| formula | symmetry | system | method | remark | result | observed |
|---|---|---|---|---|---|---|
| Ta$_{6}$NbC$_{7}$ | Immm | -1% biaxial strain parallel to (010) | PBEsol | - | average volume per atom 10.8 Å^3/atom | - |
| FePt$_{2}$Ni | Pmmm | - | PBEsol | - | net spin moment 1.03 μB/atom | - |
| Cu5Pb2O6 | P-31m | - | SevenNet-0 (machine-learned potential) | without LO-TO splitting | highest phonon wavenumber at q = 0 (without LO–TO splitting) 513 cm-1 | - |
| GeSe | - | freestanding sheet | PBE | - | E$_{vac}$ − E$_{CBM}$ 3.38 eV | - |
| calcite-type VBO$_{3}$ | - | -0.5% biaxial strain parallel to (0001) | PBEsol | - | average volume per atom 8.7 Å^3/atom | unstrained VBO3 (R-3c): volume = 8.64 Å³/atom (diffraction) |
| IrCu$_{2}$Sn | R3m | pressure: 2.5 GPa | PBEsol | - | average volume per atom 14.0 Å^3/atom | - |
| Hf3N2O3 | Cmcm | - | PBE | - | unit-cell parameter a 4.044 Å; b 10.54 Å; unit-cell edge length c 10.56 Å; crystallographic density D$_{x}$ 9.020 g/cm^3; mean nearest-neighbour (NN) spacing 2.094 Å; minimum first-shell coordination distance d$_{min}$ of Hf 2.073 Å | - |
| ordered In$_{0.25}$Ga$_{0.75}$Sb | R3m | pressure: 8 GPa | r2SCAN | without LO-TO splitting | highest phonon wavenumber at q = 0 (without LO–TO splitting) 251 cm-1 | - |
| Ag$_{5}$LiF$_{6}$ | P$\bar{3}$m1 | -2% biaxial strain parallel to (0001) | PBE | - | density of states within about 0.4 eV of the Fermi energy 0.071 states/eV per atom; strain-induced change in total energy 2.538 meV per atom; mean in-plane normal stress in the tension-positive convention -1.197 GPa | - |
| Mg2SnGeO6 | R3 | - | PBE | - | crystallographic density D$_{x}$ 5.173 g/cm^3; mean nearest-neighbour (NN) spacing 1.974 Å; unit-cell parameter a 5.181 Å; unit-cell edge length c 13.92 Å; average distance from the Sn site to its 6 nearest neighbors 2.111 Å | - |
| ordered Mg$_{2}$Sn$_{0.5}$Ge$_{0.5}$ | P4/mmm | - | PBE0 | - | computed electronic band gap 0.99 eV | - |
| BaSrZr2O6 | Amm2 | +3% biaxial strain in the (100) plane | HSE06@PBE | - | computed lowest direct bandgap 5.681 eV | - |